Computed values

Formula  Space group  Theory  Remark  Result  experiment
V7Zn  #166  r2SCAN meta-GGA  the magnetic order is undecided  largest atom-resolved magnetic moment 0.55 Bohr magnetons; μ_0M_s 0.05 T; absolute DOS spin polarization at EF 1 %  -
Egyptian blue (CaCuSi4O10)  -  r2SCAN+U  the magnetic order is undecided  largest atom-resolved magnetic moment 0.74 Bohr magnetons; μ_0M_s 0.06 T; E(lowest non-FM order) − E(FM) 0.0 meV per magnetic atom  -
orthorhombic perovskite TmFeO3  -  r2SCAN meta-GGA  4f moments left out  largest atom-resolved magnetic moment 3.79 Bohr magnetons; μ_0M_s 0.00 T; E(lowest non-FM order) − E(FM) -278 meV per magnetic atom  saturation magnetisation = 0.0141 T (orthoferrite, weak net moment of canted antiferromagnet)
Mg3Ru2O9  #2  r2SCAN meta-GGA  -  largest atom-resolved magnetic moment 0.79 Bohr magnetons; μ_0M_s 0.00 T; E(lowest non-FM order) − E(FM) -32 meV per magnetic atom  -
NbCrSi  #189  r2SCAN meta-GGA  -  largest atom-resolved magnetic moment 2.37 Bohr magnetons; μ_0M_s 0.58 T; absolute DOS spin polarization at EF 30 %; E(lowest non-FM order) − E(FM) 57 meV per magnetic atom  -
Ba2UAs3  C2/m  r2SCAN meta-GGA  -  largest atom-resolved magnetic moment 1.76 Bohr magnetons; μ_0M_s 0.00 T; E(lowest non-FM order) − E(FM) -56 meV per magnetic atom  -
Ga4Cr2O9  #165  r2SCAN+U  -  largest atom-resolved magnetic moment 2.42 Bohr magnetons; μ_0M_s 0.00 T; E(lowest non-FM order) − E(FM) -19.8 meV per magnetic atom  -
Pr5GeSi2  I4/mcm  r2SCAN meta-GGA  4f moments left out  largest atom-resolved magnetic moment 0.37 Bohr magnetons; μ_0M_s 0.05 T; absolute DOS spin polarization at EF 42 %; E(lowest non-FM order) − E(FM) 28 meV per magnetic atom  -
BaSm2CoO5  #44  HSE06 hybrid DFT  4f moments left out  largest atom-resolved magnetic moment 2.48 Bohr magnetons; μ_0M_s 0.00 T  -
CaV4O6  #11  r2SCAN+U  -  largest atom-resolved magnetic moment 1.77 Bohr magnetons; μ_0M_s 0.00 T; E(lowest non-FM order) − E(FM) -138 meV per magnetic atom  -
AgVS2  P63/mmc  r2SCAN meta-GGA  -  largest atom-resolved magnetic moment 0.88 Bohr magnetons; μ_0M_s 0.00 T; absolute DOS spin polarization at EF 0.00 %; E(lowest non-FM order) − E(FM) -29 meV per magnetic atom  -
Cr4SiS8  #216  r2SCAN meta-GGA  -  largest atom-resolved magnetic moment 2.72 Bohr magnetons; μ_0M_s 0.00 T; E(lowest non-FM order) − E(FM) -14 meV per magnetic atom  -
LuMn6Sn6  #191  r2SCAN meta-GGA  -  largest atom-resolved magnetic moment 3.61 Bohr magnetons; μ_0M_s 0.00 T; absolute DOS spin polarization at EF 0.00 %; E(lowest non-FM order) − E(FM) -8 meV per magnetic atom  ordered moment = 2.15 μB (for Mn, 2 K, neutron diffraction)
NiIn2GeO6  #14  r2SCAN+U  -  largest atom-resolved magnetic moment 1.70 Bohr magnetons; μ_0M_s 0.00 T; E(lowest non-FM order) − E(FM) -2 meV per magnetic atom  -
ilmenite FeTiO3  -  r2SCAN meta-GGA  -  largest atom-resolved magnetic moment 3.51 Bohr magnetons; μ_0M_s 0.91 T; E(lowest non-FM order) − E(FM) 24 meV per magnetic atom  ordered moment = 4 μB (ilmenite, for Fe)
L21 Au2MnAl  -  r2SCAN meta-GGA  -  largest atom-resolved magnetic moment 4.10 Bohr magnetons; μ_0M_s 0.75 T; absolute DOS spin polarization at EF 31 %; E(lowest non-FM order) − E(FM) 5 meV per magnetic atom  saturation magnetisation = 0.406 T (low temperature, T to 0 K)